Simulation summary

formula & symmetry & case & experiment & method & remark & result \\
\hline
TaVC$_2$ & P4/mmm, no. 123 & - & - & r2SCAN & - & density of states within about 0.2 eV of the Fermi level 0.484 states/eV per atom; mean Fermi velocity 5.420 10⁵ m/s; shear modulus (Hill average) 224.0 GPa; Young's modulus (Hill average) 545.7 GPa; elastic constant C11 620.4 GPa; elastic constant C12 206.1 GPa \\
PtCuAl$_4$ & P4/mmm, no. 123 & - & - & PBEsol & - & density of states within about 0.2 eV of the Fermi level 0.365 states/eV per atom \\
gamma-TiCu & P4/nmm, no. 129 & under an applied pressure of 3 GPa & - & PBE & - & density of states within about 0.2 eV of the Fermi level 0.583 states/eV per atom; mean Fermi velocity 3.849 10⁵ m/s \\
CoTe & P6$_3$/mmc, no. 194 & under an applied pressure of 1 GPa & - & r2SCAN & - & density of states within about 0.2 eV of the Fermi level 0.666 states/eV per atom; mean Fermi velocity 3.953 10⁵ m/s \\
Fe$_3$CoNi$_2$ & P3m1, no. 156 & - & - & BLYP & - & density of states within about 0.2 eV of the Fermi level 1.289 states/eV per atom; spin polarisation near the Fermi level -0.76 %; largest spin moment on one atom 2.292 μB \\
Ga$_2$NP & P$\bar{6}$m2, no. 187 & - & - & r²SCAN+rVV10 & doubtful & density of states within about 0.2 eV of the Fermi level 0.037 states/eV per atom \\
FeCoO4 & - & sheet, +4% biaxial strain in its plane & - & r2SCAN & - & density of states within about 0.2 eV of the Fermi level 0.213 states/eV per atom; spin polarisation near the Fermi level -99.01 %; largest spin moment on one atom 2.092 μB \\
RbFeCl3 & P63/mmc & -1% biaxial strain in the (0001) plane & unstrained RbFeCl3 (P63/mmc): ordered moment 2 μB (for Fe, 1.6 K, neutron powder diffraction) & LDA & - & density of states within about 0.2 eV of the Fermi level 1.158 states/eV per atom; spin polarisation near the Fermi level -100 %; largest spin moment on one atom 3.410 μB \\
PtNiSi$_2$ & Pmc2$_1$, no. 26 & - & - & PW91 & - & density of states within about 0.2 eV of the Fermi level 0.246 states/eV per atom \\
ReTe$_2$ & - & isolated sheet & - & PBE & - & density of states within about 0.2 eV of the Fermi level 0.678 states/eV per atom \\
NaCl-type ZrAs & - & - & - & r2SCAN & - & density of states within about 0.2 eV of the Fermi level 0.501 states/eV per atom; mean Fermi velocity 7.421 10⁵ m/s \\
CrMoN2 & Pmm2 & - & - & rSCAN & - & density of states within about 0.2 eV of the Fermi level 0.623 states/eV per atom \\
TaSe$_2$ & - & isolated sheet & - & LDA & - & density of states within about 0.2 eV of the Fermi level 0.619 states/eV per atom \\
GaAlNd$_{2}$O$_{6}$ & R-3, #148 & -1.5% biaxial strain in the (0001) plane & - & PW91 & - & density of states within about 0.2 eV of the Fermi level 1.413 states/eV per atom; spin polarisation near the Fermi level 100 %; largest spin moment on one atom 2.979 μB \\
ordered Nb$_{0.25}$Ta$_{0.75}$P & Pm, no. 6 & under uniaxial strain of +1.2% in the [100] direction & - & PBEsol & - & density of states within about 0.2 eV of the Fermi level 0.357 states/eV per atom; energy relative to the unstrained cell 1.182 meV/atom; uniaxial stress, positive in tension 1.830 GPa \\
Hf$_2$V$_2$CN$_3$ & C2/m, no. 12 & +1% biaxial strain parallel to (100) & - & PBEsol & - & density of states within about 0.2 eV of the Fermi level 0.515 states/eV per atom; energy relative to the unstrained cell 3.389 meV/atom; mean in-plane stress, positive in tension 5.191 GPa \\
PdIn$_4$ & Ccce, no. 68 & - & - & PBE & - & density of states within about 0.2 eV of the Fermi level 0.511 states/eV per atom \\
BaMn2As2 & I4/mmm & -0.5% biaxial strain in the (001) plane & - & PBEsol & doubtful & density of states within about 0.2 eV of the Fermi level 0.224 states/eV per atom \\
AgCo$_2$Al$_3$ & P2/m, no. 10 & - & - & PBEsol & - & density of states within about 0.2 eV of the Fermi level 0.542 states/eV per atom \\
ZrMoN2 & P4/mmm & - & - & r2SCAN & - & density of states within about 0.2 eV of the Fermi level 0.639 states/eV per atom; mean Fermi velocity 5.059 10⁵ m/s \\
NbMoS$_4$ & P$\bar{6}$m2, no. 187 & constrained to the NbMoSe$_4$ lattice & - & r2SCAN & - & density of states within about 0.2 eV of the Fermi level 0.516 states/eV per atom \\
FeCo2NiB4 & Pm & - & - & PBEsol & doubtful & density of states within about 0.2 eV of the Fermi level 0.220 states/eV per atom \\
BaVS$_3$ & P6$_3$/mmc, no. 194 & constrained to the BaHfS$_3$ lattice & - & r2SCAN & - & density of states within about 0.2 eV of the Fermi level 0.401 states/eV per atom; spin polarisation near the Fermi level 94.64 %; largest spin moment on one atom 1.208 μB \\
LaHg2 & P6/mmm & - & - & PBEsol & - & density of states within about 0.2 eV of the Fermi level 0.667 states/eV per atom; mean Fermi velocity 5.649 10⁵ m/s \\